Simulation summary

With HSE06 hybrid DFT, we obtain for cesium sodium aluminum bromide (Cs$_{2}$NaAlBr$_{6}$) (Fm$\bar{3}$m, #225) a calculated band gap of 3.8 eV.

Experimentally, unstrained GeO2 (rutile, P42/mnm) has a band gap of 4.68 eV (10 K, optical absorption). Calculations on β-cristobalite-type GeO$_{2}$ (I$\bar{4}$2d, #122) (+2.4% [001] uniaxial strain, lateral dimensions fixed) with HSE06 hybrid DFT yield a calculated band gap of 5.8 eV.

Calculations on CsZnTlF4 (I4mm) (+1% uniaxial strain along [001]) with HISS+SOC yield a calculated band gap of 5.8 eV.

Calculations on hexagonal Fe$_{3}$Sn (shear strain of +5.4% between the [11$\bar{2}$0] and [0001] directions) with HISS yield a calculated band gap of 0.0 eV.

Calculations on B$_{3}$AlSb$_{4}$ (Pm, #6) with HISS yield a calculated band gap of 0.6 eV.

Calculations on Ag2GaAlSe4 (I-4) with TPSS yield a calculated band gap of 1.0 eV.

With HISS, we obtain for sodium silver fluoride (NaAgF$_{6}$) (R$\bar{3}$, #148) a calculated band gap of 4.5 eV.

Calculations on gallium zinc tin nitride (Ga$_{2}$ZnSnN$_{4}$) (Pm, #6) with HSEsol yield a calculated band gap of 1.4 eV.

With DFT-LDA, we obtain for intermetallic Pd$_{7}$Ga (Fm$\bar{3}$m, #225) (using the Pd$_{7}$Sn cell parameters) a calculated band gap of 0.0 eV.

When ScGa3 (Pm-3m) is measured, the band gap is 0 eV (a metal, no gap). Calculations on ScGa3 (Fm-3m) with HISS yield a calculated band gap of 0.0 eV.

Calculations on Mg$_{4}$Bi$_{2}$AsPO$_{12}$ (Amm2, #38) (at p = 3 GPa) with HSE06 hybrid DFT yield a calculated band gap of 5.0 eV.

As measured, unstrained ZnGeN2 (orthorhombic, Pna21) has a band gap of 3.3 eV (direct). With DFT (PBEsol), we obtain for chalcopyrite ZnGeN$_{2}$ ((001) biaxial strain, ε = +0.5%) a calculated band gap of 1.6 eV.